With DFT-PBEsol, we obtain for monoclinic AlCaCuSr (#8) a density of states within about 0.4 eV of the Fermi energy of 0.846 states/eV per atom. With HISS, we obtain for orthorhombic In3Pd3Pt3Sc2Zr (#44) ((100) in-plane biaxial strain of +2%, no out-of-plane cell relaxation) a density of states within about 0.4 eV of the Fermi energy of 0.388 states/eV per atom, a strain energy per atom of 14.18 meV atom⁻¹ and an avg. in-plane stress (+ = tension) of 6.128 GPa. With SOGGA, we obtain for HT-GePtTi (#62) a density of states within about 0.4 eV of the Fermi energy of 0.448 states/eV per atom. With DFT-r2SCAN, we obtain for trigonal RhRu2Sc3 (#164) a density of states within about 0.4 eV of the Fermi energy of 0.537 states/eV per atom. With DFT-HSE06, we obtain for orthorhombic InIrRuSn (#44) a density of states within about 0.4 eV of the Fermi energy of 0.338 states/eV per atom. Calculations on PdCl3F (Cm) with DFT-PBEsol yield a density of states within about 0.4 eV of the Fermi energy of 0.600 states/eV per atom, a highest zone-center phonon frequency of the computed cell of 584.4 cm-1 and a mixing energy relative to PdF4 and PdCl4 in the I41md structure of 4.217 meV atom⁻¹. With r2SCAN+rVV10, we obtain for Zr5VC6 (P-3m1) (on the lattice of Ta5VC6) a density of states within about 0.4 eV of the Fermi energy of 0.234 states/eV per atom. Calculations on rhombohedral CrPbRu2 (#166) with DFT-PBEsol yield a density of states within about 0.4 eV of the Fermi energy of 0.553 states/eV per atom, a G_Hill of 94.71 GPa, a Young's modulus (Voigt–Reuss–Hill average) of 247.4 GPa, an elastic stiffness c11 of 351.9 GPa, an elastic stiffness c12 of 152.0 GPa and an elastic stiffness c13 of 134.3 GPa. Calculations on Ni4Au (C2/m) with DFT-r2SCAN yield a density of states within about 0.4 eV of the Fermi energy of 1.101 states/eV per atom, a spin polarization P close to the Fermi level of -72.67 %, a highest zone-center phonon frequency of the computed cell of 279.4 cm-1 and a largest local magnetic moment (spin contribution) of 0.837 μB. With DFT-r2SCAN, we obtain for tetragonal Mo2NbSi8W (#123) a density of states within about 0.4 eV of the Fermi energy of 0.184 states/eV per atom. Calculations on monoclinic Ba2La2S3Te (#8) with DFT-PBEsol yield a density of states within about 0.4 eV of the Fermi energy of 0.441 states/eV per atom, a G_Hill of 31.24 GPa, a Young's modulus (Voigt–Reuss–Hill average) of 79.47 GPa, a highest zone-center phonon frequency of the computed cell of 228.3 cm-1, a mixing energy relative to BaLaTe2 and BaLaS2 in the R-3m structure of 35.36 meV atom⁻¹ and a ν (Hill average) of 0.272. With SG4, we obtain for WNbZrSnS8 (P-1) a density of states within about 0.4 eV of the Fermi energy of 0.359 states/eV per atom. Calculations on monoclinic CoFe2Ge (#12) with DFT (LDA) yield a density of states within about 0.4 eV of the Fermi energy of 1.204 states/eV per atom, a spin polarization P close to the Fermi level of -57.22 % and a largest local magnetic moment (spin contribution) of 2.210 μB. With DFT-HSE06, we obtain for monoclinic Ge4PbSn (#8) a density of states within about 0.4 eV of the Fermi energy of 0.100 states/eV per atom and a mixing energy relative to SnGe2 and PbGe2 in the Imma structure of 11.34 meV atom⁻¹. With HISS, we obtain for monoclinic As2Bi3La6Sb (#12) a density of states within about 0.4 eV of the Fermi energy of 0.085 states/eV per atom. With WC, we obtain for tetragonal InY10Zn (#139) a density of states within about 0.4 eV of the Fermi energy of 1.438 states/eV per atom. With PBEsol+D3(BJ), we obtain for B2 AuMg (Pm-3m) a density of states within about 0.4 eV of the Fermi energy of 0.265 states/eV per atom. Calculations on SrCaIr4Ge4 (Cmmm) with DFT-HSE06 yield a density of states within about 0.4 eV of the Fermi energy of 0.219 states/eV per atom, a G_Hill of 80.07 GPa, a Young's modulus (Voigt–Reuss–Hill average) of 196.9 GPa, a highest zone-center phonon frequency of the computed cell of 267.1 cm-1, a mixing energy relative to SrIr2Ge2 and CaIr2Ge2 in the I4/mmm structure of 3.184 meV atom⁻¹ and a ν (Hill average) of 0.230. With optB86b-vdW, we obtain for triclinic Cu3O8V2 (#2) a density of states within about 0.4 eV of the Fermi energy of 0.260 states/eV per atom, a spin polarization P close to the Fermi level of -26.75 % and a largest local magnetic moment (spin contribution) of 0.570 μB. With DFT (LDA), we obtain for Hg7Se4Te3 (R3m) (on the lattice of Pb7Se4Te3) a density of states within about 0.4 eV of the Fermi energy of 0.145 states/eV per atom. Calculations on rock-salt YSe (Fm-3m) with DFT-r2SCAN yield a density of states within about 0.4 eV of the Fermi energy of 0.487 states/eV per atom and a highest zone-center phonon frequency of the computed cell of 206.4 cm-1. With TASK, we obtain for trigonal Al3Ga3N2Sb4 (#156) a density of states within about 0.4 eV of the Fermi energy of 0.149 states/eV per atom. Calculations on Y6Zn4GaSn (C2/m) with DFT-PBEsol yield a density of states within about 0.4 eV of the Fermi energy of 0.702 states/eV per atom, a G_Hill of 37.84 GPa, a Young's modulus (Voigt–Reuss–Hill average) of 95.90 GPa, a ν (Hill average) of 0.267, an isotropic aggregate VP of 4.438 km/s and a transverse elastic wave velocity in the polycrystal of 2.502 km/s. With PBEsol+SOC, we obtain for Sn3Si3Ge2 (Cm) a density of states within about 0.4 eV of the Fermi energy of 0.090 states/eV per atom. Calculations on monoclinic Mo2Se8Zr (#12) with mTASK yield a density of states within about 0.4 eV of the Fermi energy of 0.438 states/eV per atom. Calculations on Ag5PdSn2 (I4/mmm) with rSCAN yield a density of states within about 0.4 eV of the Fermi energy of 0.335 states/eV per atom. With TASK, we obtain for MnV2O4 (Fd-3m) (remark: not the ground state) a density of states within about 0.4 eV of the Fermi energy of 0.649 states/eV per atom, a spin polarization P close to the Fermi level of 100 % and a largest local magnetic moment (spin contribution) of 4.531 μB. Measurements on MnV2O4 (Fd-3m) find an ordered moment of 4.2 μB (for Mn, roughly, at 5 K, by neutron diffraction, on a powder). Calculations on Ti3CoIr2Al6 (Cmmm) (at 10 GPa) with OFR2 yield a density of states within about 0.4 eV of the Fermi energy of 0.612 states/eV per atom. Calculations on tetragonal CMnY2Zn (#123) with DFT-HSE06 (remark: doubtful: it relaxed to a cell whose proportions differ from the given one's by over 8%) yield a density of states within about 0.4 eV of the Fermi energy of 0.394 states/eV per atom, a spin polarization P close to the Fermi level of 38.40 % and a largest local magnetic moment (spin contribution) of 3.744 μB. Calculations on AlInTe2 (Cm) with optB86b-vdW yield a density of states within about 0.4 eV of the Fermi energy of 0.242 states/eV per atom. With rev-vdW-DF2, we obtain for Ta4SiC (P2/m) a density of states within about 0.4 eV of the Fermi energy of 0.452 states/eV per atom. With SCAN+rVV10, we obtain for trigonal SSnTe7Zr3 (#156) a density of states within about 0.4 eV of the Fermi energy of 0.281 states/eV per atom.